Calculated properties

Compound; Symmetry; Case; Theory; Remark; Result; expt.
tetragonal Te3MoO12; P4/mmm; -; DFT (PBE); doubtful; density of states within about 0.4 eV of the Fermi level 0.411 states/eV per atom; -
hexagonal SiGe; P6_3/mmc; -; PET-OMAD-S (machine-learned potential); without LO-TO splitting; highest zone-center phonon 271 cm⁻¹; Si0.5Ge0.5 (diamond-type random alloy, Fd-3m): highest zone-centre phonon = 490 cm⁻¹ (film, 300 K, Raman scattering)
rutile tungsten(IV) oxide; -; -; DFT (PBEsol); -; "density 10.86 g/cm³; mean distance to the nearest neighbour 1.969 Å; lattice constant a 4.967 Å; lattice constant c 2.676 Å; mean distance from the W site to its 6 nearest neighbours 2.018 Å"; WO2 (MoO2 type, monoclinic, P21/c): density = 10.82 g/cm³ (X-ray)
Sc2GaAlO6; Cm; at 5 GPa; DFT (PBE); -; "lattice constant a 12.07 Å; lattice constant b 3.153 Å; lattice constant c 5.770 Å; density 4.289 g/cm³; mean distance to the nearest neighbour 1.898 Å; shortest distance from Sc to its first shell of neighbours 1.991 Å"; -
face-centered cubic palladium; -; -; MEAM (force field); -; volume 14.7 Å³ per atom; volume = 14.75 Å³/atom (diffraction)
trigonal Ba2Bi2Se5 (barium bismuth selenide); P-3m1; -; rev-vdW-DF2; -; electron effective mass 0.23 electron masses; -
trigonal VTa2C3 (vanadium tantalum carbide); P-3m1; -; MACE-MPA-0 (machine-learned potential); -; formation energy -0.55 eV per atom; -
orthorhombic GaScB2N4; Amm2; +0.5% uniaxial strain along [010]; AM05; -; "energy relative to the unstrained cell 0.210 meV/atom; uniaxial stress, positive in tension 1.736 GPa"; -
rhombohedral AlIn2GaO6 (aluminum indium gallium oxide); R3; -; DFT (PBE); -; electron effective mass 0.21 electron masses; -
tetragonal Co-Pt-Pd compound Co7PtPd6; P4/mmm; -; DFT (r2SCAN); -; magnetic moment 1.17 μB per atom; -
Cu3Au-type Pt3Sc; -; -; r2SCAN+rVV10; -; "density of states within about 0.2 eV of the Fermi level 0.655 states/eV per atom; mean Fermi velocity 4.081 10⁵ m/s; shear modulus (Hill average) 105.3 GPa; Young's modulus (Hill average) 273.6 GPa; elastic constant C11 331.4 GPa; elastic constant C12 175.4 GPa"; -
tetragonal ScAlN2 (scandium aluminum nitride); I4_1/amd; at 9 GPa; DFT (PBE); -; volume 9.8 Å³ per atom; -
t-tellurium; -; -; DFT (PBE); -; "lattice constant a 4.489 Å; lattice constant c 5.949 Å; density 6.122 g/cm³"; a = 4.45, c = 5.93 Å (α), density = 6.24 g/cm³ (hexagonal (trigonal symmetry), 298 K)
tetragonal La2Na2Si3O10; I4/mmm; -0.8% biaxial strain in the (001) plane; B3LYP; -; calculated band gap 4.70 eV; -
monoclinic YIn5N6 (yttrium indium nitride); C2/m; -; rev-vdW-DF2; doubtful: it includes the strain energy of another functional's geometry; formation energy -0.21 eV per atom; -
tetragonal Ni-Cu-Al compound NiCuAl2; P4/mmm; +2.4% biaxial strain in the (001) plane; DFT (r2SCAN); -; "density of states within about 0.2 eV of the Fermi level 0.244 states/eV per atom; mean Fermi velocity 9.105 10⁵ m/s"; -
tetragonal Ga2AsSb; P-4m2; on the lattice of In2AsSb; MACE-MPA-0 (machine-learned potential); -; "shear modulus (Hill average) 22.46 GPa; Young's modulus (Hill average) 47.85 GPa; elastic constant C11 51.96 GPa; elastic constant C12 -1.95 GPa; elastic constant C13 6.72 GPa; elastic constant C33 38.49 GPa"; -
Al2PAs; R3m; +1.5% uniaxial strain along [0001]; DFT (PBE); -; mean transverse strain -0.281 %; -
monoclinic In3GaN4 (indium gallium nitride); Pm; -; DFT (PBE); -; mean distance from the N site to its 4 nearest neighbours 2.136 Å; -
tetragonal TiO2 (titanium(IV) oxide); P4_2/nmc; -; DFT (r2SCAN); without LO-TO splitting; highest zone-center phonon 671 cm⁻¹; TiO2 (rutile, P42/mnm): highest zone-centre phonon = 826 cm⁻¹ (single crystal, B2g mode)
GeCrTe3; -; two-dimensional crystal, +3.2% biaxial strain in its plane; rSCAN; -; electron affinity 4.63 eV; -
Mn2STe; R-3m; -1.2% uniaxial strain along [0001]; DFT (PBEsol); -; volume 17.9 Å³ per atom; -
TiMo3Se4Te4; Pm; +2.4% biaxial strain in the (001) plane; rev-vdW-DF2; -; "longest distance from Ti to its first shell of neighbours 2.822 Å; strain normal to the (001) plane -2.335 %"; -
cubic YFe4Co3O12 (yttrium iron cobalt oxide); Im-3; -; PBE+U; -; volume 10.4 Å³ per atom; -
monoclinic Al3Ga5P4As4; Cm; -; DFT (PBEsol); -; "hole mass (harmonic mean over directions) 0.187 m_e; shear modulus (Hill average) 45.53 GPa; Young's modulus (Hill average) 114.3 GPa; Poisson's ratio (Hill average) 0.255; Vickers hardness (empirical estimate) 6.874 GPa"; -
rhombohedral GaAlO3 (gallium aluminum oxide); R-3; -; DFT (r2SCAN); doubtful: it includes the strain energy of another functional's geometry; energy relative to the R32 order -5.988 meV/atom; -
3R-molybdenum(IV) selenide; -; -1.5% biaxial strain in the (0001) plane; PBE+D3(BJ); -; "lattice constant a 3.234 Å; lattice constant c 19.16 Å; density 7.286 g/cm³; mean distance to the nearest neighbour 2.519 Å; shortest distance from Se to its first shell of neighbours 2.518 Å; longest distance from Se to its first shell of neighbours 2.520 Å"; "unstrained MoSe2 (2H, P63/mmc): density = 6.98 g/cm³; unstrained MoSe2 (3-layer polytype, R3m): a = 3.292, c = 19.392 Å (powder)"
monoclinic ZnSnO3 (zinc tin trioxide); C2/m; +1% uniaxial strain along [010]; DFT (PBEsol); -; electron effective mass 0.17 electron masses; -
tetragonal CuAu2Sb2 (copper gold antimonide); I4/mmm; -; PET-MAD-S 1.6 (machine-learned potential); -; volume 22.0 Å³ per atom; -
cubic Ag-Al compound AgAl; P2_13; -; DFT (PBE); -; density of states within about 0.2 eV of the Fermi level 0.247 states/eV per atom; -
tetragonal Nb-Ru-Al compound NbRu2Al; P4/mmm; +2.25% shear strain between [110] and [001]; LDA (VWN); -; "density of states within about 0.2 eV of the Fermi level 0.310 states/eV per atom; mean Fermi velocity 4.478 10⁵ m/s"; -
Ge2SiC; Pmm2; -; DFT (r2SCAN); -; "density of states within about 0.2 eV of the Fermi level 0.208 states/eV per atom; mean Fermi velocity 9.471 10⁵ m/s"; -